| Crystal | Symmetry | Case | Theory | Result | experimental value |
|---|---|---|---|---|---|
| BaSiTeO6 | P312 | - | r2SCAN+rVV10 | net moment 0.0 μB/atom | - |
| Hf2Zr6Pd3Ag (001) surface | P4/mmm | - | r²SCAN | work function 4.1 eV | - |
| V3Se2 | I4/mmm | (001) surface | r2SCAN+rVV10 | surface energy 0.2 J/m2 | - |
| Ba4Fe4O11 | P1 | - | r²SCAN | largest atomic moment 3.68 μB; magnetisation 0.00 T; lead of parallel spins over the best other order -163 meV per magnetic atom | - |
| Ca4MnO5 | C2/m | - | r2SCAN+U | net moment 0.0 μB/atom | - |
| spinel CuTi2S4 | - | reaction: anode_Li | the RPA on a reaction (on r2SCAN's orbitals) | mean voltage with Li down to 0.05 V by the RPA 1.25 V | - |
| W7Cr | Im-3m | - | OFR2 | energy of formation 0.1 eV/atom | - |
| P4O7Se | P-1 | - | r2SCAN+rVV10 | density 2.79 g/cm³; energy above competing phases 101 meV/atom; cohesive energy 4.75 eV/atom | - |
| PdPtGe | P4/nmm | - | r²SCAN | energy of formation -0.5 eV/atom | - |
| Sn5Se6 | C2/m | - | r2SCAN+rVV10 | volume 27 Å³/atom | - |
| CuMnGaS3 (51-2) surface | Cm | - | r²SCAN | surface energy 0.6 J/m2 | - |
| GdBO3 | C2/c | - | r²SCAN | bulk modulus 171 GPa | GdBO3 (monoclinic pseudo-vaterite, C2/c): bulk modulus 170 GPa (nanostructure, 300 K, synchrotron powder XRD in diamond anvil cell) |